DFT results

We ran r2SCAN+rVV10 on rhombohedral Si₃H₁₂AlN (space group R3m, rhombohedral) and found that its heat of formation is -0.09 eV per atom.
We ran DFT-LDA on triclinic Li₂NaCs₂Br₅ (space group P1, triclinic) (P1 order) (remark: doubtful: it includes the strain energy of another functional's geometry) and found that its energy relative to the C2/m ordering is 22.61 meV atom⁻¹.
We ran DFT (PBEsol) on tetragonal Pd₄Co (space group I4/mmm, tetragonal) (spins parallel) and found that its total magnetic moment per atom is 0.62 Bohr magnetons per atom.
Measurements on C3H5NS2 (P-1) find a volume of 11.34 Å³/atom (120 K, diffraction). We ran rVV10 on C3H5NS2 (space group P-1) and found that its mean atomic volume is 11.0 Å3/atom.
We ran DFT (PBEsol) on rhombohedral Y₄O₃ (space group R3̄m, rhombohedral) (at 4 GPa) and found that its density of states within about 0.2 eV of the Fermi energy is 0.432 states/eV per atom.
We ran rev-vdW-DF2 on rhombohedral AuPd₂V (space group R3̄m, rhombohedral) and found that its density of states within about 0.2 eV of the Fermi energy is 0.922 states/eV per atom and its mean magnitude of the group velocity on the Fermi surface is 4.027 10⁵ m/s.
We ran SCAN+rVV10 on monoclinic NbTi₂SiGe₅ (space group C2, monoclinic) (remark: doubtful: it includes the strain energy of another functional's geometry) and found that its heat of formation is -0.49 eV per atom.
When tetragonal Ag₃CdTi₄Zr₄ (space group I4mm, tetragonal) is calculated with SevenNet-l3i5 (machine-learned potential), the mean atomic volume is 19.7 Å3/atom.
When CrV3 (space group P4/nmm) is calculated with SevenNet-l3i5 (machine-learned potential), the heat of formation is -0.05 eV per atom.
In experiments on unstrained CaF2 (Fm-3m), the volume is 13.59 Å³/atom (diffraction). We ran DFT-LDA on fluorite CaF₂ (-3% biaxial strain in the (110) plane) and found that its mean atomic volume is 12.4 Å3/atom.
We ran r2SCAN meta-GGA on orthorhombic TiLaNO₂ (space group Pmma, orthorhombic) and found that its lattice parameter a is 5.621 Å, its lattice constant b is 3.854 Å, its c-axis length is 5.682 Å, its D_calc is 6.279 g/cc and its average nearest-neighbor distance is 2.082 Å.
We ran r2SCAN+rVV10 on monoclinic Ga₄Se₄TeS (space group C2/m, monoclinic) and found that its mean atomic volume is 22.4 Å3/atom.
When monoclinic CdPb₃SeTe₃ (space group Cm, monoclinic) is calculated with HSE06 hybrid DFT, the calculated band gap is 1.01 eV.
When orthorhombic RhNi₃Y₂B₄C₂ (space group C222, orthorhombic) is calculated with DFT (PBEsol), the density of states within about 0.4 eV of the Fermi energy is 0.286 states/eV per atom.
When MgCdSe2 (space group Amm2) (+0.5% biaxial strain in the (100) plane) is calculated with vdW-DF-cx, the mean atomic volume is 28.4 Å3/atom.
We ran BLYP on ZrCo7 (space group P-6m2) and found that its total magnetic moment per atom is 1.02 Bohr magnetons per atom.
We ran MVS on tetragonal AgAu₈ (space group I4/mmm, tetragonal) and found that its density of states within about 0.2 eV of the Fermi energy is 0.253 states/eV per atom.
We ran PET-OMAD-S (machine-learned potential) on rhombohedral SnSi₆C₂Ge₅ (space group R3m, rhombohedral) and found that its K_0 is 90 GPa.
When GdAgOTe (space group P4/nmm) is calculated with optB86b-vdW+U, the highest spin moment of any atom is 6.848 μB.
We ran PET-OMat-S (machine-learned potential) on trigonal Sn₂CaTe₃ (space group P3̄m1, trigonal) (remark: without LO-TO splitting) and found that its highest phonon wavenumber at q = 0 (without LO–TO splitting) is 174 cm⁻¹.
When monoclinic GaKGeO₄ (space group C2, monoclinic) is calculated with DFT (PBEsol), the heat of formation is -1.88 eV per atom.
We ran SCAN on hexagonal Ag₃Ni (space group P6₃/mmc, hexagonal) and found that its calculated band gap is 0.00 eV.
When tetragonal BiZrMg (space group P4/nmm, tetragonal) is calculated with PET-OMat-S (machine-learned potential), the VRH shear modulus G is 19.35 GPa, the Young's modulus (Voigt–Reuss–Hill average) is 52.89 GPa, the elastic constant C11 is 88.41 GPa, the elastic constant C12 is 67.60 GPa, the elastic constant C13 is 41.06 GPa and the elastic constant C33 is 118.8 GPa.
When monoclinic Y₄Si₅Ge (space group C2/m, monoclinic) (+1% uniaxial strain along [001]) is calculated with r2SCAN meta-GGA, the mean atomic volume is 20.4 Å3/atom.